Relaxed structures from a DFT study of interstitial F in AlAs (F-43m)

They can include metastable forms and reference structures, such as a clean host or a free molecule. Learned potentials proposed many of the starting structures, and made any amorphous part.

A periodic cell (Al27As27F, charge -1), relaxed in r2SCAN with forces of up to 0.21 eV/Å left:
55
Lattice="-8.5181 0 8.5181 0 8.5181 8.5181 -8.5181 8.5181 0" pbc="T T T"
Al -0.024 2.823 2.814
Al -2.869 5.662 2.827
Al -5.717 8.496 2.838
As -4.303 4.244 4.21
As -7.139 7.065 4.228
As -9.964 9.927 4.238
Al -2.843 2.892 5.63
Al -5.709 5.651 5.653
Al -0.042 5.664 5.651
Al -8.534 8.494 5.65
Al -2.864 8.49 5.652
Al -5.701 11.338 5.663
Al -13.988 8.327 5.903
As -9.918 7.054 7.041
As -7.154 4.248 7.064
As -4.283 7.071 7.074
F -12.864 7.369 7.115
As -7.121 9.913 7.075
As -12.801 10.142 7.071
As -9.939 12.763 7.085
Al -11.612 8.354 8.28
Al -5.725 2.894 8.518
Al -8.542 5.669 8.495
Al -2.858 5.651 8.498
Al -5.706 8.487 8.499
Al -0.055 8.496 8.506
Al -8.581 11.279 8.523
Al -2.875 11.341 8.491
Al -5.715 14.188 8.496
As -10.043 9.795 9.82
As -9.966 4.246 9.912
As -7.136 7.089 9.923
As -15.642 9.924 9.908
As -4.288 9.92 9.911
As -7.123 12.701 9.915
As -12.789 12.769 9.943
As -9.962 15.587 9.934
As -12.836 7.057 9.989
Al -5.705 5.669 11.327
Al -2.861 8.501 11.322
Al -8.539 8.553 11.341
Al -11.35 11.27 11.282
Al -8.537 14.125 11.325
Al -5.742 11.271 11.378
As -9.96 7.086 12.742
As -9.94 12.683 12.733
As -12.765 15.572 12.696
As -12.803 9.923 12.756
As -15.64 12.765 12.757
As -7.022 9.785 12.853
Al -8.492 11.263 14.142
Al -11.347 14.142 14.133
As -9.973 9.922 15.594
As -12.799 12.754 15.587
As -15.728 15.577 15.621

A periodic cell (Al64As64F, charge -1), relaxed in r2SCAN with forces of up to 0.17 eV/Å left:
129
Lattice="-11.3574 0 11.3574 0 11.3574 11.3574 -11.3574 11.3574 0" pbc="T T T"
Al -2.843 5.68 2.836
Al -14.195 11.352 2.845
Al -5.683 8.512 2.859
Al -8.528 11.358 2.863
As -4.264 4.262 4.257
As -7.107 7.088 4.258
As -9.954 9.931 4.264
As -12.779 12.782 4.26
Al -2.844 2.84 5.681
Al -5.688 5.684 5.673
Al 0 5.68 5.68
Al -8.522 8.512 5.676
Al -11.363 11.352 5.676
Al -5.681 11.353 5.678
Al -8.516 14.193 5.678
As -7.11 4.278 7.072
As -9.944 7.096 7.095
As -4.253 7.099 7.092
As -12.776 9.933 7.086
As -7.102 9.932 7.1
As -15.621 12.784 7.101
As -9.943 12.775 7.097
As -12.777 15.618 7.101
Al -5.654 2.919 8.492
Al -8.522 5.677 8.516
Al -11.362 8.513 8.515
Al -5.678 8.51 8.515
Al -0.025 8.512 8.518
Al -14.184 11.356 8.511
Al -8.52 11.356 8.517
Al -2.84 11.352 8.52
Al -11.36 14.193 8.524
Al -5.677 14.192 8.515
Al -14.192 17.041 8.524
Al -19.641 11.189 8.761
As -9.964 4.276 9.93
As -12.781 7.092 9.933
As -7.099 7.096 9.938
As -15.557 9.909 9.903
As -9.936 9.933 9.935
As -4.264 9.933 9.94
As -12.778 12.779 9.939
As -7.1 12.777 9.938
As -18.451 13.002 9.937
As -15.591 15.636 9.947
As -9.938 15.614 9.934
As -12.78 18.445 9.943
F -18.502 10.23 9.966
Al -17.259 11.21 11.143
Al -5.686 17.035 11.349
Al -8.543 2.91 11.382
Al -11.366 5.683 11.351
Al -19.88 8.534 11.357
Al -14.189 8.517 11.353
Al -8.521 8.511 11.36
Al -11.36 11.353 11.356
Al -5.679 11.356 11.359
Al -0.028 11.357 11.368
Al -14.245 14.142 11.381
Al -8.522 14.195 11.36
Al -2.839 14.193 11.354
Al -17.034 17.034 11.361
Al -11.368 17.015 11.367
Al -14.196 19.87 11.359
As -15.708 12.666 12.683
As -12.779 4.259 12.776
As -15.622 7.101 12.774
As -9.945 7.098 12.782
As -12.78 9.938 12.777
As -7.097 9.934 12.775
As -21.294 12.776 12.774
As -9.941 12.776 12.778
As -4.258 12.775 12.781
As -18.449 15.634 12.803
As -12.796 15.584 12.771
As -7.098 15.614 12.778
As -9.942 18.428 12.779
As -15.613 18.453 12.782
As -12.786 21.287 12.793
As -18.486 9.913 12.857
Al -17.013 14.139 14.145
Al -11.361 8.529 14.198
Al -14.23 11.376 14.163
Al -8.52 11.351 14.197
Al -22.712 14.193 14.193
Al -11.368 14.187 14.209
Al -5.686 14.192 14.199
Al -19.871 17.04 14.204
Al -14.197 17.014 14.194
Al -8.532 17.014 14.207
Al -17.034 19.87 14.199
Al -11.355 19.853 14.194
As -12.779 7.101 15.616
As -15.615 9.939 15.616
As -9.94 9.936 15.617
As -18.454 12.782 15.619
As -12.776 12.753 15.619
As -7.103 12.776 15.614
As -21.295 15.616 15.618
As -15.623 15.582 15.593
As -9.932 15.582 15.638
As -18.452 18.448 15.618
As -12.776 18.435 15.614
As -15.607 21.29 15.613
Al -14.195 8.53 17.033
Al -8.515 8.515 17.025
Al -5.673 11.356 17.021
Al -14.186 14.188 17.025
Al -17.028 17.009 17.019
Al -11.356 17.014 17.036
Al -14.194 19.856 17.031
Al -11.317 11.378 17.074
Al -8.543 14.136 17.087
As -15.598 18.413 18.437
As -18.422 21.263 18.389
As -12.779 9.941 18.45
As -15.614 12.776 18.453
As -18.458 15.61 18.454
As -12.753 15.58 18.461
As -21.296 18.458 18.458
As -9.835 12.659 18.556
Al -11.303 14.135 19.851
Al -19.868 17.036 19.88
Al -14.18 17.008 19.866
Al -17.014 19.858 19.85
As -12.782 12.782 21.292
As -15.616 15.61 21.296
As -18.454 18.445 21.292
As -21.384 21.267 21.325

A periodic cell (Al27As27F, charge -1), relaxed in HSE06 with forces of up to 0.19 eV/Å left:
55
Lattice="-8.5181 0 8.5181 0 8.5181 8.5181 -8.5181 8.5181 0" pbc="T T T"
Al -0.024 2.823 2.814
Al -2.869 5.662 2.827
Al -5.717 8.496 2.838
As -4.303 4.244 4.21
As -7.139 7.065 4.228
As -9.964 9.927 4.238
Al -2.843 2.892 5.63
Al -5.709 5.651 5.653
Al -0.042 5.664 5.651
Al -8.534 8.494 5.65
Al -2.864 8.49 5.652
Al -5.701 11.338 5.663
Al -13.988 8.327 5.903
As -9.918 7.054 7.041
As -7.154 4.248 7.064
As -4.283 7.071 7.074
F -12.864 7.369 7.115
As -7.121 9.913 7.075
As -12.801 10.142 7.071
As -9.939 12.763 7.085
Al -11.612 8.354 8.28
Al -5.725 2.894 8.518
Al -8.542 5.669 8.495
Al -2.858 5.651 8.498
Al -5.706 8.487 8.499
Al -0.055 8.496 8.506
Al -8.581 11.279 8.523
Al -2.875 11.341 8.491
Al -5.715 14.188 8.496
As -10.043 9.795 9.82
As -9.966 4.246 9.912
As -7.136 7.089 9.923
As -15.642 9.924 9.908
As -4.288 9.92 9.911
As -7.123 12.701 9.915
As -12.789 12.769 9.943
As -9.962 15.587 9.934
As -12.836 7.057 9.989
Al -5.705 5.669 11.327
Al -2.861 8.501 11.322
Al -8.539 8.553 11.341
Al -11.35 11.27 11.282
Al -8.537 14.125 11.325
Al -5.742 11.271 11.378
As -9.96 7.086 12.742
As -9.94 12.683 12.733
As -12.765 15.572 12.696
As -12.803 9.923 12.756
As -15.64 12.765 12.757
As -7.022 9.785 12.853
Al -8.492 11.263 14.142
Al -11.347 14.142 14.133
As -9.973 9.922 15.594
As -12.799 12.754 15.587
As -15.728 15.577 15.621

A periodic cell (Al27As27F, charge -1), relaxed in DD-RSH-CAM with forces of up to 0.22 eV/Å left:
55
Lattice="-8.5181 0 8.5181 0 8.5181 8.5181 -8.5181 8.5181 0" pbc="T T T"
Al -0.026 2.823 2.815
Al -2.868 5.667 2.826
Al -5.717 8.497 2.84
As -4.298 4.246 4.209
As -7.141 7.067 4.228
As -9.967 9.926 4.236
Al -2.84 2.894 5.631
Al -8.532 8.497 5.65
Al -5.71 5.65 5.651
Al -0.043 5.664 5.653
Al -2.868 8.491 5.655
Al -5.696 11.338 5.661
Al -13.983 8.324 5.91
As -9.92 7.058 7.035
As -7.153 4.251 7.065
As -4.288 7.07 7.076
F -12.856 7.366 7.109
As -7.124 9.924 7.075
As -12.799 10.141 7.074
As -9.938 12.764 7.091
Al -11.616 8.348 8.275
Al -5.73 2.89 8.517
Al -8.546 5.671 8.492
Al -2.863 5.651 8.5
Al -5.706 8.493 8.497
Al -0.05 8.501 8.504
Al -8.587 11.275 8.533
Al -2.878 11.339 8.484
Al -5.715 14.186 8.501
As -10.058 9.787 9.82
As -9.972 4.247 9.911
As -7.129 7.083 9.919
As -15.641 9.924 9.914
As -4.288 9.923 9.917
As -7.124 12.702 9.913
As -12.793 12.763 9.939
As -9.951 15.583 9.925
As -12.836 7.063 9.987
Al -5.7 5.668 11.33
Al -2.858 8.493 11.318
Al -8.539 8.55 11.335
Al -11.349 11.272 11.284
Al -8.536 14.122 11.327
Al -5.746 11.274 11.382
As -9.96 7.09 12.745
As -9.938 12.683 12.735
As -12.765 15.573 12.702
As -12.802 9.923 12.753
As -15.64 12.766 12.757
As -7.018 9.775 12.857
Al -8.486 11.266 14.14
Al -11.35 14.143 14.136
As -9.967 9.924 15.589
As -12.803 12.758 15.587
As -15.725 15.575 15.625
